Simulation summary

| compound | symmetry | system | observed | method | remark | result |
|---|---|---|---|---|---|---|
| CoFe | Cmmm | uniaxial strain ∥ [001]: +1.5% | unstrained CoFe (ordered CsCl type, Pm-3m): ordered moment 3.05 μB (for Fe, approximate) | PBEsol | - | electronic density of states near the Fermi level (within about 0.2 eV) 0.890 states/eV per atom; mean Fermi speed 3.579 10⁵ m/s; spin polarization near E_F -60.65 %; max. atomic spin moment m_s 2.560 Bohr magnetons; E_strained − E_unstrained 1.869 meV/atom; uniaxial stress (tension positive) 4.026 GPa |
| Co₃PtSi₄ | R3 | uniaxial strain ∥ [0001]: -1% | - | PBE | - | electronic density of states near the Fermi level (within about 0.2 eV) 0.441 states/eV per atom; E_strained − E_unstrained 0.944 meV/atom; uniaxial stress (tension positive) -2.532 GPa |
| Ge2C3 | R3m | - | - | GFN1-xTB (tight binding) | doubtful: it relaxed to a cell whose proportions differ from the given one's by over 8% | electronic density of states near the Fermi level (within about 0.2 eV) 0.150 states/eV per atom |
| W2PtGe5 | P4/mmm | - | - | PW91 | - | electronic density of states near the Fermi level (within about 0.2 eV) 0.762 states/eV per atom |
| Mo₂Si₄TiZr | Pmm2 | uniaxial strain ∥ [001]: -2% | - | LDA (VWN) | - | electronic density of states near the Fermi level (within about 0.2 eV) 0.586 states/eV per atom |
| MoN₂Zr | P6̄m2 | - | - | PBE | - | electronic density of states near the Fermi level (within about 0.2 eV) 0.507 states/eV per atom; mean Fermi speed 2.678 10⁵ m/s |
| Al₂STe | Fmmm | at 1 gigapascals | - | rev-vdW-DF2 | - | electronic density of states near the Fermi level (within about 0.2 eV) 0.110 states/eV per atom |
| MgRuO3 | R-3 | - | - | PBEsol | - | electronic density of states near the Fermi level (within about 0.2 eV) 0.870 states/eV per atom; max. atomic spin moment m_s 0.000 Bohr magnetons |
| Ge₃Ni₄Si | Pm | (001) in-plane biaxial strain of +1% | - | LDA | - | electronic density of states near the Fermi level (within about 0.2 eV) 0.311 states/eV per atom |
| Al₂Ga₂Sr | C2/m | - | - | rVV10 | - | electronic density of states near the Fermi level (within about 0.2 eV) 0.245 states/eV per atom |
| CsMn₂P₂ | I4/mmm | - | ordered moment 2.94 μB (for Mn, 3.5 K, neutron powder diffraction) | MS2 | - | electronic density of states near the Fermi level (within about 0.2 eV) 0.522 states/eV per atom; spin polarization near E_F -54.82 %; max. atomic spin moment m_s 2.072 Bohr magnetons |
| BePbSTe | R3m | uniaxial strain ∥ [112̄0]: -2.4% | - | rev-vdW-DF2 | doubtful | electronic density of states near the Fermi level (within about 0.2 eV) 0.266 states/eV per atom |
| HfNiPb₅ | P4/mmm | - | - | TPSS | - | electronic density of states near the Fermi level (within about 0.2 eV) 0.652 states/eV per atom |
| CoRu | Pmm2 | - | - | PBEsol | - | electronic density of states near the Fermi level (within about 0.2 eV) 1.298 states/eV per atom; spin polarization near E_F -16.37 %; max. atomic spin moment m_s 0.899 Bohr magnetons |
| HfNbO₆Sr₂ | P4/mmm | at 9 gigapascals | - | optB88-vdW | - | electronic density of states near the Fermi level (within about 0.2 eV) 0.206 states/eV per atom |
| Ga₃Mg | Pm3̄m | - | - | r2SCAN | - | electronic density of states near the Fermi level (within about 0.2 eV) 0.327 states/eV per atom; mean Fermi speed 12.72 10⁵ m/s; Hill shear modulus 14.02 GPa; E_Hill 38.80 GPa; second-order elastic constant C11 74.91 GPa; second-order elastic constant C12 46.18 GPa |
| ZrTiN2 | P4/mmm | -1% uniaxial strain along [001] | - | LDA | - | electronic density of states near the Fermi level (within about 0.2 eV) 0.393 states/eV per atom; mean Fermi speed 7.706 10⁵ m/s |
| CoMnNiPt | Pmmm | (100) in-plane biaxial strain of -2.25% | - | PBEsol | doubtful | electronic density of states near the Fermi level (within about 0.2 eV) 1.084 states/eV per atom; spin polarization near E_F 30.76 %; E_strained − E_unstrained 14.62 meV/atom |
| Mg₂PdZn | P4/mmm | uniaxial strain ∥ [001]: -0.5% | - | revPBE | - | electronic density of states near the Fermi level (within about 0.2 eV) 0.305 states/eV per atom; E_strained − E_unstrained 0.090 meV/atom; uniaxial stress (tension positive) -0.306 GPa |
| MoSe₄Ta | P6̄m2 | (0001) in-plane biaxial strain of +2% | - | revPBE | - | electronic density of states near the Fermi level (within about 0.2 eV) 0.428 states/eV per atom |
| CaF2-type cobalt disilicide | - | at 6 gigapascals | - | PBE | - | electronic density of states near the Fermi level (within about 0.2 eV) 0.337 states/eV per atom; mean Fermi speed 7.564 10⁵ m/s |
| C₂NbTa | P4/mmm | (110) in-plane biaxial strain of -1.5% | - | PBE | - | electronic density of states near the Fermi level (within about 0.2 eV) 0.321 states/eV per atom; mean Fermi speed 8.921 10⁵ m/s |
| MgAlCH | P4/mmm | +0.75% uniaxial strain along [110] | - | PBEsol | - | electronic density of states near the Fermi level (within about 0.2 eV) 0.112 states/eV per atom; E_strained − E_unstrained 0.243 meV/atom; uniaxial stress (tension positive) 1.083 GPa |
| CNZr₂ | R3̄m | (0001) in-plane biaxial strain of +1.5% | - | PBEsol | - | electronic density of states near the Fermi level (within about 0.2 eV) 0.256 states/eV per atom; mean Fermi speed 8.026 10⁵ m/s; E_strained − E_unstrained 8.528 meV/atom; ⟨σ_∥⟩ (tension positive) 7.358 GPa |
| nickel trialuminide | R3̄m | - | - | AM05 | - | electronic density of states near the Fermi level (within about 0.2 eV) 0.287 states/eV per atom; mean Fermi speed 7.207 10⁵ m/s |
| CdSiZn | P6̄m2 | at 8 gigapascals | - | PBE+D3(BJ) | - | electronic density of states near the Fermi level (within about 0.2 eV) 0.340 states/eV per atom |
| PtSTe | P-6m2 | - | - | LDA | - | electronic density of states near the Fermi level (within about 0.2 eV) 0.537 states/eV per atom |
| AlAs₃Mn₂ | P6̄m2 | at 3 gigapascals | - | PBEsol | doubtful | electronic density of states near the Fermi level (within about 0.2 eV) 0.760 states/eV per atom; spin polarization near E_F -30.87 % |
| CdNiTe₄Ti | - | sheet, biaxial in-plane strain ε = +1% | - | PBEsol | - | electronic density of states near the Fermi level (within about 0.2 eV) 0.847 states/eV per atom; max. atomic spin moment m_s 0.018 Bohr magnetons |
| ZrS | P4/nmm | -2.25% biaxial strain in the (001) plane, other dimensions held | - | revPBE | - | electronic density of states near the Fermi level (within about 0.2 eV) 0.693 states/eV per atom; E_strained − E_unstrained 20.66 meV/atom; ⟨σ_∥⟩ (tension positive) -8.002 GPa |
| AlBNP | P3m1 | - | - | optB88-vdW | - | electronic density of states near the Fermi level (within about 0.2 eV) 0.126 states/eV per atom |
| GaSbTi₆ | P6̄m2 | at 7.5 gigapascals | - | LDA (VWN) | - | electronic density of states near the Fermi level (within about 0.2 eV) 0.986 states/eV per atom |